Computed values

When Ag2CdGeSe2Te2 [C2] (under uniaxial strain of -0.5% in the [010] direction) is calculated with BLYP, the E_strain is 0.062 meV per atom and the uniaxial stress (+ tensile, − compressive) is -0.120 GPa.
We ran hybrid DFT (HSE06) on Hf3C2 [P-3m1] (at the lattice parameters of Sc3C2) (remark: without LO-TO splitting) and found that its highest phonon wavenumber at q = 0 (without LO–TO splitting) is 556 1/cm.
We ran CHGNet 0.3.0 (machine-learned potential) on Pd2Cl5F3 [Cm] (ε_biax = -1.2% in the (001) plane) (remark: without LO-TO splitting) and found that its highest phonon wavenumber at q = 0 (without LO–TO splitting) is 494 1/cm.
We ran hybrid DFT (HSE06) on BaPdO3 [P6_3mc] and found that its conduction-band effective mass is 1.47 m0.
We ran DFT (LDA) on Li2MgSiSe4 [I-4] and found that its formation energy is -0.97 eV atom⁻¹.
We ran DFT (r2SCAN) on orthorhombic NiGe [Pnma] (under uniaxial strain of +2% in the [001] direction) and found that its a-axis lattice constant is 5.269 Å, its lattice parameter b is 3.433 Å, its lattice parameter c is 5.923 Å, its volumetric mass density is 8.143 g/cm3, its ⟨dNN⟩ is 2.330 Å and its shortest Ni nearest-neighbour distance is 2.330 Å. When NiGe (Pnma) is measured, a = 5.381, b = 3.428, c = 5.811 Å (on the paper's own axes).
We ran SevenNet-l3i5 (machine-learned potential) on zinc-blende InN (ε_biax = -4.5% in the (110) plane) and found that its E_strain is 43.34 meV per atom and its average in-plane stress (σxx + σyy)/2 (tensile > 0) is -9.460 GPa.
We ran r2SCAN-L on Ti2WNi [P4/mmm] and found that its formation energy is -0.19 eV atom⁻¹.
When TiGaB [P-6m2] (ε_biax = +0.5% in the (0001) plane) is calculated with MACE-MPA-0 (machine-learned potential) (remark: without LO-TO splitting), the highest phonon wavenumber at q = 0 (without LO–TO splitting) is 618 1/cm.
When Na2CdSiSe4 [I-4] is calculated with DFT (r2SCAN), the hole effective mass (harmonic mean over directions) is 1.078 m0.
When La3Y3InGa2Ge3 [C2] is calculated with hybrid DFT (HSE06), the volume per atom is 26.3 Å3/atom.
When Re4S4Te3Se [R3m] (+1% (0001) biaxial strain, out-of-plane dimension fixed) is calculated with hybrid DFT (HSE06), the calculated direct band gap is 1.041 eV, the E_strain is 2.481 meV per atom and the average in-plane stress (σxx + σyy)/2 (tensile > 0) is 2.086 GPa.
When In4N2PAs [Pm] (+2.25% shear strain between [010] and [001]) is calculated with MS-PBEl, the density of states N(E) averaged over approximately EF ± 0.2 eV is 0.137 states/eV per atom.
When RbKZn2P2 [P-3m1] is calculated with PET-OMat-S (machine-learned potential), the volume per atom is 26.0 Å3/atom.
When Cd3Zn5S6Se2 [P3m1] is calculated with MACE-MPA-0 (machine-learned potential), the volume per atom is 23.3 Å3/atom.
We ran PET-MAD-S 1.6 (machine-learned potential) on InGa2AlAs4 [P3m1] and found that its mean κ_lat (T = 300 K) is 20.89 W/m-K, its κ_lat ⊥ c at 300 K is 24.24 W/m-K, its lattice thermal conductivity parallel to c (300 K) is 14.19 W/m-K and its κl,avg (300 K, no isotope scattering) is 21.12 W/m-K.
We ran DFT (PBEsol) on Mg2Sc2Co [I4/mmm] and found that its volume per atom is 19.6 Å3/atom.
We ran MACE-MPA-0 (machine-learned potential) on GaAl2N3 [P-3m1] (under uniaxial strain of -1% in the [11-20] direction) and found that its E_strain is 1.134 meV per atom and its uniaxial stress (+ tensile, − compressive) is -4.196 GPa.
We ran DFT (PBEsol) on GaAl5N5Sb [R3] and found that its elastic Debye temperature θD is 582.5 K.
When Cu2CdGeSe2S2 [P1] is calculated with hybrid DFT (HSE06), the volume per atom is 21.8 Å3/atom.
We ran DFT (PBEsol) on A15 Nb3Sb (4 GPa) (remark: doubtful) and found that its density of states N(E) averaged over approximately EF ± 0.2 eV is 0.568 states/eV per atom.
We ran r2SCAN+D4 on Cs3AgAuCl2Br3 [I4mm] and found that its conduction-band effective mass is 0.44 m0.
We ran MACE-MPA-0 (machine-learned potential) on alpha-SnS [Pnma] (-1.5% biaxial strain in the (001) plane) and found that its softest optical mode frequency at q = 0 (negative if unstable) is 32.09 1/cm.
When GeP2 [Pa-3] is calculated with r2SCAN-L, the calculated band gap Eg is 0.00 eV.
We ran hybrid DFT (HSE06) on Mn2PtPd [P4/mmm] (remark: not the ground state) and found that its volume per atom is 15.4 Å3/atom.
When Sr2ZnSe2F2 [P-4m2] is calculated with DFT (PBEsol), the C33 is 76.38 GPa, the C44 is 37.88 GPa, the Hill-averaged Poisson ratio is 0.264, the longitudinal sound velocity vl (polycrystalline) is 4.461 km/s, the transverse wave speed cT in a polycrystalline solid is 2.525 km/s and the elastic Debye temperature θD is 306.9 K.
We ran SCAN+rVV10 on TiZn2 [P-62m] and found that its formation energy is -0.26 eV atom⁻¹.
When Hf4Te3Se [C2] is calculated with RPA@r2SCAN, the formation energy is -0.82 eV atom⁻¹.
We ran DFT (r2SCAN) on HfAu4 [I4/m] (under uniaxial strain of -0.5% in the [001] direction) (remark: without LO-TO splitting) and found that its highest phonon wavenumber at q = 0 (without LO–TO splitting) is 137 1/cm.
We ran MACE-MPA-0 (machine-learned potential) on MgLa2HfO6 [R-3] and found that its softest optical mode frequency at q = 0 (negative if unstable) is -50.04 1/cm.
We ran PBE0+SOC on GaAlB2Sb4 [Pmm2] (+1% biaxial strain in the (001) plane) and found that its volume per atom is 23.4 Å3/atom.
We ran hybrid DFT (HSE06) on LiGaSe2 [P-4m2] and found that its calculated direct band gap is 2.321 eV. In experiments on LiGaSe2 (Pna21), the band gap is 3.3 eV (powder, diffuse reflectance).